DFT results

r2SCAN gives Zr3Au2Ga in P4/mmm a calculated band gap Eg of 0.00 eV. HISS gives orthorhombic-I ZrO2 a calculated band gap Eg of 6.26 eV. In experiments on ZrO2 (phase not stated), the band gap is 5.8 eV (gate oxide). PBEsol predicts that In4GaAl3Sb8 in P-4m2 has a calculated band gap Eg of 0.25 eV. rev-vdW-DF2 predicts that GaTe in R3m (on the lattice of GaSe) has a calculated band gap Eg of 0.00 eV. As measured, unstrained GaTe (layered, C2/m) has a band gap of 1.8 eV (0 K). LDA gives AgAlS2 in P3m1 (+0.75% biaxial strain in the (11-20) plane) a calculated band gap Eg of 1.66 eV. In the lab, unstrained AgAlS2 (I-42d) shows a band gap of 3.13 eV (single crystal, room-temperature gap). HSE06 gives CrMo3Ru2 in R-3m (+1.2% biaxial strain in the (11-20) plane) a calculated band gap Eg of 0.00 eV. r2SCAN gives NaLaIn2Br6 in R3 a calculated band gap Eg of 3.44 eV. HSE06 predicts that KTlTeSe4 in Cm has a calculated band gap Eg of 1.32 eV. HSE06 predicts that BaZn2O3 in Immm has a calculated band gap Eg of 3.10 eV. r2SCAN-L predicts that Ba4BiAsO8 in Cmmm has a calculated band gap Eg of 1.65 eV. LDA gives CuPt-ordered GaAlAs2 in R3m a calculated band gap Eg of 0.68 eV. HSE06 predicts that Ir2SnPb3 in Pn-3m (+4.5% shear strain between [001] and [110]) has a calculated band gap Eg of 0.00 eV. HISS predicts that Cd2AlPN4 in Pmn2_1 has a calculated band gap Eg of 3.13 eV. HSE06 predicts that Cu2InCoSe4 in I-42m has a calculated band gap Eg of 0.00 eV. HISS gives Zr2N in P4_2/mnm a calculated band gap Eg of 0.00 eV. HSE06 gives Ta2Mn in I4/mmm a calculated band gap Eg of 0.00 eV. HSE06 gives RbMoSeO6 in P312 (remark: doubtful: a missing or small moment may come from starting with too little spin, or none) a calculated band gap Eg of 0.00 eV. BEEF-vdW gives Hg2Pd3 in C2/m a calculated band gap Eg of 0.00 eV. M06-HF predicts that CsInO2 in R-3m (on the lattice of RbInO2) has a calculated band gap Eg of 11.14 eV. M06-HF predicts that NaLiGa2Te4 in I-4 has a calculated band gap Eg of 7.03 eV. HSE06 predicts that MgCd2ZnO4 in Imma has a calculated band gap Eg of 1.93 eV. rev-vdW-DF2 predicts that MgZrPdZn in F-43m has a calculated band gap Eg of 0.00 eV. AM05 predicts that La2FeZnO6 in R-3 (at 5 GPa) has a calculated band gap Eg of 0.00 eV. optB86b-vdW predicts that Y3SbTe2 in P-3m1 has a calculated band gap Eg of 0.00 eV.